Simulation summary

LAK run on tetragonal Rb₂Na₂SeTe (P4mm, No. 99) finished: electron effective mass m* = 0.26 m0
M08-SO run on tetragonal Ba₃In₂O₆ (I4/mmm, No. 139), +2% biaxial strain in the (110) plane finished: calculated bandgap = 4.30 eV; vs experiment: unstrained Ba3In2O6 (tetragonal, I4/mmm): band gap = 2.8 eV (powder)